First-principles data

Crystal, Symmetry, Case, Method, Remark, Result, expt.
orthorhombic ordered Si0.5Ge0.5O2, Cmmm, "neutral V_O (next to 2 Ge and 1 Si), 24-atom cell, chemical potentials of the pure elements", LDA, doubtful: it includes the strain energy of another functional's geometry, E_form 5.4 eV, -
antiferrodistortive SrTiO3, -, "N_O (6-fold site), with 16.7% nitrogen", PBE+U, -, computed widest DOS gap near the Fermi level EF 1.210 eV; computed energy of the lowest unoccupied state relative to the highest occupied state 0.000 eV, "undoped SrTiO3 (perovskite, I4/mcm): band gap = 3.26 eV (single crystal, 3 K, optical absorption)"
trigonal Sc2Ge2S5, P-3m1, "free-standing 2D crystal, 1 layer thick", HSE06, -, computed smallest valence-to-conduction band gap at the same k-point 1.484 eV, -
LiMnAs, P4/nmm, "(100) surface, 7.6 Å film", LDA, not the ground state, net magnetic moment μ 0.7 μB per atom, -
ε-Cu3Sn(100) surface, Pmmn, film thickness 4.3 Å, r²SCAN, -, average nearest-neighbor distance 2.597 Å; vertical distance between the film's topmost and bottommost nuclei 2.660 Å; minimum interatomic distance 2.532 Å, -
LiNH2O3, P21/c, -, PBEsol+D3(BJ), -, computed smallest valence-to-conduction band gap at the same k-point 2.772 eV, -
IrTe2, P-3m1, "Bi substituting for Ir, 1 in 9", LDA, -, density of electronic states g(E) within roughly 0.4 eV on either side of the Fermi level 0.433 states/eV per atom, -
GaP(110) surface, -, film thickness 21.1 Å, r²SCAN, doubtful: it includes the strain energy of another functional's geometry, E_surf 0.9 J/m², "surface energy = 1.5 J/m² (single crystal, (110) face, indentation bend fracture)"
L11 PtCu, R-3m, "neutral Cu vacancy, 32-atom cell", GGA-PBE, -, density of electronic states g(E) within roughly 0.4 eV on either side of the Fermi level 0.574 states/eV per atom, -
B1 RbF, -, "Cl_F, on 1 of 16 sublattice sites", r²SCAN, -, computed widest DOS gap near the Fermi level EF 6.041 eV; computed energy of the lowest unoccupied state relative to the highest occupied state 6.041 eV, undoped RbF (Fm-3m): band gap = 10.0 eV (approximate value)
hexagonal NaAuTe, P63/mmc, "Sb_Te, on 1 of 8 sublattice sites", r2SCAN+rVV10, doubtful: it includes the strain energy of another functional's geometry, energy of substitution 0.8 eV, -
trigonal LiTi3S6, P-3m1, "neutral V_S (site 3 of 3), 40-atom cell, chemical potentials of the pure elements", PET-OMAD-S (machine-learned potential), doubtful: it includes the strain energy of another functional's geometry, E_form 3.4 eV, -
rhombohedral BiIn2GaO6, R3, -, HSE06@PBE, -, computed widest DOS gap near the Fermi level EF 3.080 eV; computed energy of the lowest unoccupied state relative to the highest occupied state 3.080 eV, -
rhombohedral Sb2SeTe2, R-3m, "free-standing 2D crystal, 2 ML", PBE+D3(BJ), -, energy of cleavage 0.4 J/m², -
zinc-blende GaN, F-43m, "(110) surface, 6.4 Å film", PET-OMat-S (machine-learned potential), -, E_surf 1.7 J/m², -
rhombohedral ordered Hf0.25Ti0.75N, R-3m, "neutral V_Ti (site 2 of 2), cell size N_atoms = 32", r²SCAN, -, density of electronic states g(E) within roughly 0.4 eV on either side of the Fermi level 0.373 states/eV per atom, -